PET-MAD-S 1.6 (machine-learned potential) run on ZrNbSiGe (Pmm2) finished: heat of formation = -0.44 eV atom⁻¹
vdW-DF-cx run on BaSrZr₂O₆ (Cmmm) (remark: doubtful: it includes the strain energy of another functional's geometry) finished: energy relative to the I-42m phase = 9.14 meV atom⁻¹
DFT-PBE run on Mg14AlSb (P-6m2) finished: ρ = 2.258 g cm⁻³
DFT-PBE run on Mg4ZrSiO8 (C2/m) finished: average volume per atom = 11.2 Å³/atom
DFT-PBEsol run on Mn₂FeNi₃ (Pmmm) finished: longest Fe–neighbour distance in the first coordination sphere = 2.628 Å
MS2 run on Cd6SeSTe4 (C222) finished: average electron effective mass = 0.08 m0
DFT-PBEsol run on Li₂TaNbP₂Cl₂ (P-6m2) finished: heat of formation = -0.67 eV atom⁻¹
DFT-PBEsol run on Ta₃FeS₆ (P6₃22), -0.5% axial strain in the [0001] direction finished: average volume per atom = 15.8 Å³/atom
GFN1-xTB (tight binding) run on W₂S₃Se (P3m1), biaxial ε∥ = -1%, (0001) plane finished: calculated band gap = 1.63 eV
SevenNet-l3i5 (machine-learned potential) run on TiSe (P63/mmc) finished: lowest optical phonon frequency at Γ (imaginary shown as negative) = 152.0 cm⁻¹
DFT-PBE run on VSnSe4 (P-3m1) (remark: doubtful: it includes the strain energy of another functional's geometry) finished: heat of formation = -0.44 eV atom⁻¹
DFT-PBE run on B2 CuZn finished: average volume per atom = 13.1 Å³/atom [experiment: volume 12.77 Å³/atom (diffraction)]
PET-OMat-S+D3(BJ) (machine-learned potential) run on SnMoS4 (P-6m2), +4.5% uniaxial strain along [0001], other dimensions held finished: lowest optical phonon frequency at Γ (imaginary shown as negative) = 20.68 cm⁻¹
DFT-PBE run on K3NbO8 (I-42m) (remark: doubtful) finished: hole conductivity effective mass (directional harmonic mean) = 4.176 m0
PBE+D3(BJ) run on TiPt2Se3S3, sheet (remark: doubtful) finished: conduction band minimum below the vacuum level = 5.41 eV
PBE+D3(BJ) run on SnCdO₂ (P2₁/m) finished: heat of formation = -1.12 eV atom⁻¹
DFT (LDA) run on TaNbTe4 (P-6m2), +2% biaxial strain in the (0001) plane, other dimensions held finished: density of states N(E) averaged over approximately EF ± 0.2 eV = 1.005 states/eV per atom
PET-MAD-S 1.6+D3(BJ) (machine-learned potential) run on Mo₂S₂SeTe (P3m1), -1% axial strain in the [0001] direction finished: average volume per atom = 19.9 Å³/atom
DFT-PBEsol run on In₃P₂As (Cc), +0.5% axial strain in the [001] direction finished: longest In–neighbour distance in the first coordination sphere = 2.628 Å, average Poisson strain = -0.141 %
revTPSS run on Ni₂Sn (P6₃/mmc) finished: density of states N(E) averaged over approximately EF ± 0.2 eV = 0.600 states/eV per atom
DFT-PBE run on MgZnO₂ (R-3m) (remark: doubtful: it includes the strain energy of another functional's geometry) finished: total energy with respect to the Cmmm (form 1) structure = 24.24 meV atom⁻¹
revPBE+D3(BJ) run on In₅AlAs₆ (Cm) (remark: doubtful: it includes the strain energy of another functional's geometry) finished: heat of formation = -0.17 eV atom⁻¹
HSE06@PBE run on Al₄O₅ (Cmcm), under an applied pressure of 10 GPa finished: calculated band gap = 1.55 eV
DFT-PBE run on Zr₄Ti₂NbMoSi₈ (Cm) finished: density of states N(E) averaged over approximately EF ± 0.4 eV = 0.487 states/eV per atom
SevenNet-0 (machine-learned potential) run on MnFeNi (P3m1) (remark: without LO-TO splitting) finished: ω_max(Γ) = 429 cm⁻¹
PBE+U run on LaVBiO₆ (P-31c) finished: average volume per atom = 14.7 Å³/atom
DFT-PBE run on ScInN2 (C2/m), +1.2% uniaxial strain along [001] finished: longest Sc–neighbour distance in the first coordination sphere = 2.331 Å, average Poisson strain = -0.283 %
DFT-PBEsol run on NbP (P63/mmc) finished: density of states N(E) averaged over approximately EF ± 0.2 eV = 0.413 states/eV per atom, shear modulus (VRH average) = 115.4 GPa, polycrystalline Young's modulus (Hill) = 290.1 GPa, energy relative to the I41md phase = 56.45 meV atom⁻¹, Poisson's ratio from the Hill-averaged bulk and shear moduli = 0.257, polycrystalline longitudinal sound velocity = 7.294 km s⁻¹
WC run on Sn₂GePb (P3m1) finished: heat of formation = 0.17 eV atom⁻¹
DFT (r2SCAN) run on Pb₂MgSe₂Te (Immm) finished: calculated direct band gap = 1.658 eV
PBE+D3(BJ) run on AlB₆N₇ (Fmm2), under an applied pressure of 2 GPa finished: average electron effective mass = 0.51 m0
revPBE+D3(BJ) run on CuGe₂N₃ (Cmc2₁), biaxial ε∥ = -0.8%, (001) plane finished: density of states N(E) averaged over approximately EF ± 0.4 eV = 0.044 states/eV per atom